The (001) face of AuAlS$_2$ (C2/c) (slab thickness = 8.8 Å) was studied in r2SCAN+SOC, where its electron affinity χ equals 3.63 eV.

Within DD-RSH-CAM, N substituting for O in defect antifluorite Li$_6$CoO$_4$ (1 of 16 replaced) is found to have a calculated widest band gap in the vicinity of the Fermi level of 5.590 eV, a calculated HOMO-LUMO gap of 5.590 eV, a net magnetic moment of the simulation cell (spin only) of 13 Bohr magnetons and a largest atomic spin magnetic moment of 3.142 Bohr magnetons.

The (110) face of full-Heusler MnPd$_2$Sn (slab thickness = 4.5 Å) was studied in r2SCAN+rVV10, where its γ$_{surf}$ equals 1.33 J/m2.

La$_8$CoPd$_3$ (R$\bar{3}$m) was studied in DFT-PBEsol, where its formation enthalpy equals -0.32 eV atom⁻¹.

Within DFT-HSE06, Mg4Au5Al (P4/mmm) is found to have a density of states within about 0.2 eV of the Fermi energy of 0.217 states/eV per atom.

Within SOGGA, Zr$_3$Fe$_2$Ir (P4/mmm) (remark: doubtful: it includes the strain energy of another functional's geometry) is found to have a formation enthalpy of -0.39 eV atom⁻¹.

The (10$\bar{1}$0) face of CoPt$_2$Ni$_3$ (P$\bar{3}$m1) (slab thickness = 4.6 Å) was studied in HSE12s, where its density of states within about 0.2 eV of the Fermi energy equals 0.279 states/eV per atom and its spin polarisation near the Fermi level equals -1.70 %.

Within LDA+U, a neutral Rb-site vacancy (7-fold site) in Rb$_2$LiVO$_4$ (Cmc2$_1$) (32-site supercell) is found to have a net magnetic moment of the simulation cell (spin only) of 1.002 Bohr magnetons and a largest atomic spin magnetic moment of 0.103 Bohr magnetons.

CuAuAl2Se4 (I-4) was studied in TASK, where its calculated band gap equals 1.72 eV.

Measurements on Ca4IrO6 (R-3c) find an ordered moment of 0.42 μB (for Ir, 4 K, neutron powder diffraction). Ca$_4$IrO$_6$ (R$\bar{3}$c) was studied in r2SCAN0, where its calculated widest band gap in the vicinity of the Fermi level equals 2.684 eV and its largest atomic spin magnetic moment equals 0.710 Bohr magnetons.

Within DFT-r2SCAN, FePd$_3$Cu (Cmcm) is found to have a net magnetic moment μ of 0.83 Bohr magnetons per atom.

Within LAK, MgTe (magnesium telluride) (Fm$\bar{3}$m) (remark: doubtful) is found to have a CBM effective mass of 0.22 m₀.

Within vdW-DF-C09, a neutral Ir-site vacancy in Fe$_3$Ir (R$\bar{3}$m) (32-site supercell) is found to have a density of states within about 0.4 eV of the Fermi energy of 0.896 states/eV per atom, a spin polarisation near the Fermi level of -7.90 %, a net magnetic moment of the simulation cell (spin only) of 68.66 Bohr magnetons and a largest atomic spin magnetic moment of 2.767 Bohr magnetons.

The (100) surface of Ta4AlSi (I422) (6.2 Å film) was studied in r2SCAN+SOC, where its work function φ equals 3.86 eV.

Within DFT-HSE06, Sn substituting for Bi in Zr$_4$Bi$_3$ (I$\bar{4}$3d) (1 of 12 replaced) is found to have a density of states within about 0.4 eV of the Fermi energy of 0.574 states/eV per atom.

The (010) face of Zr$_3$Ti$_2$TaN$_6$ (C2/m) (slab thickness = 14.0 Å) was studied in r2SCAN+SOC, where its density of states within about 0.2 eV of the Fermi energy equals 0.420 states/eV per atom.

TiClI$_2$ (Cmcm) was studied in rVV10 (remark: doubtful: the moment doesn't fit the electron count, so bands are partly filled on this k-mesh), where its density of states within about 0.4 eV of the Fermi energy equals 1.007 states/eV per atom, its spin polarisation near the Fermi level equals 22.39 % and its largest atomic spin magnetic moment equals 0.147 Bohr magnetons.

Within DFT-PBEsol, the (10-10) surface of Po (R-3m) (12.4 Å film) is found to have a mean distance to the closest neighbouring atom of 3.071 Å, an extent of the slab's atomic coordinates along the surface normal of 10.49 Å and a shortest interatomic distance of 2.993 Å.

Within DFT-PBEsol, the (010) face of NaHClBr (Cm) (slab thickness = 8.8 Å) is found to have a γ$_{surf}$ of 0.12 J/m2.

Within DFT-PBEsol, the (110) surface of V2CrCo (P4/mmm) (8.1 Å film) is found to have a work function φ of 4.77 eV.

Within DFT-r2SCAN, Ni substituting for Zn (site 4 of 7) in MgZn7O8 (R3m) (1 in 21) is found to have an energy of substitution of 1.72 eV.

ordered Mg$_{0.75}$Cd$_{0.25}$S (P$\bar{4}$3m) was studied in SOGGA11, where its calculated widest band gap in the vicinity of the Fermi level equals 3.453 eV and its calculated HOMO-LUMO gap equals 3.453 eV.

Bi substituting for Te (site 2 of 3) in ordered Cd$_{0.8}$Hg$_{0.2}$Se$_{0.4}$Te$_{0.6}$ (Cm) (1 of 9 replaced) was studied in DFT (LDA) (remark: doubtful: it includes the strain energy of another functional's geometry), where its energy of substitution equals 1.24 eV.

The (110) face of ordered Ta$_{0.2}$Nb$_{0.8}$Mo (P4/mmm) (slab thickness = 9.0 Å) was studied in HISS, where its calculated band gap equals 0.00 eV.